With RPBE, we obtain for 4H-Au (P63/mmc) (started as P63/mmc) a volume of 18.8 Å³/atom. In experiments on Au (Fm-3m), the volume is 16.88 Å³/atom (293 K, diffraction).
Calculations on LiInO<sub>2</sub> (I4<sub>1</sub>/amd) (-2.4% (001) biaxial strain) with PBEsol yield a lattice constant a of 4.235 Å, a lattice constant c of 9.718 Å, a density of 5.859 g/cm³, a mean distance to the nearest neighbour of 2.129 Å, a shortest distance from O to its first shell of neighbours of 2.129 Å and a longest distance from O to its first shell of neighbours of 2.213 Å. Experiment gives unstrained LiInO2 (I41/amd) a = 4.312, c = 9.342 Å (single crystal, diffraction).
Calculations on Pb2TiHfO6 (Pmm2) with SevenNet-0 (machine-learned potential) (remark: without LO-TO splitting) yield a highest zone-center phonon frequency of 686 cm-1.
Calculations on MgGeO<sub>2</sub> (Cmc2<sub>1</sub>) with SevenNet-l3i5 (machine-learned potential) yield a volume of 12.4 Å³/atom.
With PBEsol, we obtain for CdNi3O4 (Pm-3m) (+0.5% uniaxial strain along [111]) (remark: doubtful) a density of states within about 0.2 eV of the Fermi level of 0.845 states/eV per atom, a spin polarisation near the Fermi level of -13.84 %, a largest spin moment on one atom of 0.440 μB and an energy relative to the unstrained cell of 0.058 meV/atom.
Calculations on Zr<sub>3</sub>Ge<sub>3</sub>N<sub>8</sub> (C2) with PET-MAD-S 1.6 (machine-learned potential) yield a formation energy of -0.86 eV/atom.
Calculations on alpha-Ti (P63/mmc) (+1.8% shear strain between [0001] and [1-100]) with revPBE yield a calculated band gap of 0.00 eV. Experimentally, unstrained Ti (P63/mmc) has a band gap of 0 eV (a metal, no gap).
With PBE, we obtain for PtPd<sub>2</sub>NiSi<sub>4</sub> (Pm) (+2.25% [010] uniaxial strain, lateral dimensions fixed) a mean distance to the nearest neighbour of 2.405 Å, a shortest distance from Si to its first shell of neighbours of 2.378 Å and a longest distance from Si to its first shell of neighbours of 2.947 Å.